orthorhombic S4 Se1 Te3 Tl8 (Cmm2, no. 35) / LDA / calculated energy of the lowest unoccupied state relative to the highest occupied state: 0.000 eV
BaPCl (Cc), (010) surface, 4.7 Å film / HSE06@PBE / VBM depth below vacuum: 4.20 eV
monoclinic Cr1 Pt4 V1 (C2/m, no. 12) / GGA-PBE (remark: not the ground state) / D(E) averaged from about 0.2 eV below to about 0.2 eV above EF: 0.894 states/eV per atom / spin polarisation near the Fermi level: 22.28 % / maximum atom-resolved spin moment: 1.676 μB
alpha-cristobalite GeO2 (P41212), (001) surface, 9.1 Å film / LAK (remark: doubtful: it includes the strain energy of another functional's geometry) / specific surface energy: 1.68 J m-2
(112̄0)-oriented hexagonal Co1 Fe1 surface (P6̄m2, no. 187), 4.8 Å thin film / GGA-PBEsol / calculated bandgap: 0.00 eV; vs lab value: bulk Co1 Fe1 (phase not stated): band gap 0 eV (metallic, no gap)
(110)-oriented tetragonal Al2 Co1 Cu1 surface (P4/mmm, no. 123), 8.1 Å thin film / GGA-PBEsol / vacuum work function: 4.79 eV
Cd5STe4 (R3m), (11-20) surface, 4.6 Å film / r²SCAN / VBM depth below vacuum: 5.76 eV
monoclinic Pd1 S6 Ta2 (C2/m, no. 12) / rev-vdW-DF2 / a: 11.84 Å / b: 3.265 Å / unit cell dimension c: 9.971 Å / ρ: 6.316 g/cm3 / nearest-neighbor distance averaged over all atoms: 2.411 Å / cell angle beta (conventional cell): 115.7 °; vs lab value: a = 11.787, b = 3.272, c = 9.971 Å (diffraction, on the paper's own axes)
TiNiSi2 (P4/mmm), neutral Ni vacancy, 32-atom cell, from the pure elements / LDA / ΔEf: 0.99 eV
cubic iron (Fe) (Fm3̄m, no. 225), (001)-oriented surface, 13.6 Å thin film / LDA (remark: doubtful) / D(E) averaged from about 0.2 eV below to about 0.2 eV above EF: 1.827 states/eV per atom
Ni2Al5 (R-3m), Ge substituting for Al (site 2 of 3), 1 in 20 / GGA-PBEsol (remark: doubtful: the cell, or its vacuum, may be too small for this result) / average distance from the dopant site to its 12 nearest neighbors: 2.813 Å
orthorhombic In2 S1 Se1 (Pmn2₁, no. 31), neutral antisite S on the Se sublattice, 32-atom supercell, referenced to the pure elements / PET-OMat-S (machine-learned potential) (remark: doubtful: it relaxed to a cell whose proportions differ from the given one's by over 8%) / ΔEf: -0.05 eV
Al2CS (P3m1) / GGA-PBE / CBM effective mass: 0.38 m0
B2SbAs (R3m), neutral B vacancy (next to 3 As and 1 Sb), 32-atom cell, from the pure elements / LDA (remark: doubtful: it includes the strain energy of another functional's geometry) / ΔEf: 1.42 eV
Zn3SSeTe (Cm), (010) surface, 6.1 Å film / LDA (remark: doubtful: it includes the strain energy of another functional's geometry) / specific surface energy: 0.57 J m-2
orthorhombic Mo1 O6 W1 (Pmc2₁, no. 26), ultrathin sheet, 1 layer thick / PBE0@PBE (remark: doubtful) / VBM depth below vacuum: 10.33 eV
cubic molybdenum trioxide (MoO₃) (Pm3̄m, no. 221) / RPBE / volume per atom: 14.1 Å3/atom; vs lab value: MoO3 (Pnma): volume 12.69 Å³/atom (diffraction)
NiPt, (110) film, about 12 Å thick ({100} on the underlying cubic axes) / GGA-PBE / vacuum work function: 5.27 eV
(110)-oriented orthorhombic Mo1 W2 surface (Cmme, no. 67), 3.8 Å thin film / GGA-PBE / calculated bandgap: 0.00 eV
trigonal Al10 Mo1 Ti1 (P312, no. 149), Ge incorporated on the Al sublattice (site 4 of 5), site fraction 1/30 / GGA-PBE (remark: doubtful) / D(E) averaged from about 0.4 eV below to about 0.4 eV above EF: 0.433 states/eV per atom
(010)-oriented monoclinic In2 S1 Te2 surface (Cm, no. 8), 4.3 Å thin film / LDA / calculated bandgap: 1.47 eV
orthorhombic Pb5 S4 Se2 Sn1 (Cmmm, no. 65) / GGA-PBEsol / E_f: -0.53 eV/atom
(110)-oriented zinc blende SiGe surface, H-passivated thin film, t = 7.9 Å / GGA-PBE / electron affinity: 3.21 eV
tetragonal O8 Ti1 Zr3 (I4̄2m, no. 121) / PET-OMAD-S (machine-learned potential) / volume per atom: 10.9 Å3/atom